{"formula": "LuNbO8Si2", "sg": "I-4m2", "case": "+3% equibiaxial strain in (001), other strain components zero", "xc": "DFT-PBEsol", "mean distance to the closest neighbouring atom [Å]": 1.742, "distance from lutetium to the closest atom in its first coordination shell [Å]": 2.238, "distance from lutetium to the furthest atom in its first coordination sphere [Å]": 2.325}
{"formula": "ordered PbSe0.5Te0.5", "sg": "P3m1", "xc": "AM05", "lowest optical phonon frequency at Γ (imaginary shown as negative) [cm^-1]": 28.93}
{"formula": "NSc", "sg": "P6_3/mmc", "measured": "NSc (Fm-3m): bulk modulus = 221 GPa (powder, synchrotron XRD in a diamond anvil cell to 53.9 GPa)", "xc": "DFT-PBE", "bulk elastic modulus [GPa]": 185}
{"formula": "SbInSe2Te", "case": "sheet", "xc": "DFT-PBE", "mean distance to the closest neighbouring atom [Å]": 2.835, "vertical distance between the top and bottom atoms [Å]": 7.048, "a-axis lattice constant [Å]": 4.119, "unit-cell parameter b [Å]": 7.128, "mean distance between the indium site and the 3 closest atoms [Å]": 2.745}
{"formula": "Se2Sn3Te", "sg": "P-3m1", "case": "under biaxial strain of -1.5% in the (0001) plane", "xc": "DFT-PBEsol", "volume per atom [A^3/atom]": 27.3}
{"formula": "NaNi2O3Tl", "sg": "P2_12_12_1", "xc": "PBE+U", "ΔHf [eV/atom]": -1.05}
{"formula": "Br4CsKPd", "sg": "Pmmm", "xc": "DFT-PBE", "remark": "without LO-TO splitting", "highest phonon wavenumber at q = 0 (without LO–TO splitting) [cm^-1]": 237}
{"formula": "AlInNSb", "sg": "P3m1", "xc": "r2SCAN+SOC", "remark": "doubtful: it includes the strain energy of another functional's geometry", "ΔHf [eV/atom]": -0.09}
{"formula": "Li7Mn4O12Rh", "sg": "C2", "xc": "DFT-PBEsol", "remark": "doubtful: the gap is so narrow that the bands may be crossed or inverted", "theoretical band gap [eV]": 0.10}
{"formula": "CO2", "sg": "C2", "xc": "DFT-r2SCAN", "theoretical band gap [eV]": 8.33}
{"formula": "rutile GeO2", "case": "[100], [001] shear strain component = +4.5%", "measured": "unstrained GeO2 (rutile, P42/mnm): band gap = 4.68 eV (10 K, optical absorption)", "xc": "HSE06@PBE", "theoretical band gap [eV]": 2.95}
{"formula": "AlS", "sg": "P6_3mc", "case": "using the GaS cell parameters", "xc": "DFT (LDA)", "average electron effective mass [m_0]": 0.51}
{"formula": "B3N4Sb", "sg": "Pmm2", "xc": "DFT (LDA)", "DOS within ~0.2 eV of EF [states/eV per atom]": 0.206}
{"formula": "hcp Pd", "xc": "rev-vdW-DF2", "remark": "doubtful: the average over energy may be far from the value at the Fermi level itself, and can even change the other way", "DOS within ~0.2 eV of EF [states/eV per atom]": 2.341}
{"formula": "HfZr2S6", "case": "sheet", "xc": "DFT-PBE", "IP [eV]": 6.33}
{"formula": "α-Zr", "xc": "rSCAN", "DOS within ~0.2 eV of EF [states/eV per atom]": 0.840}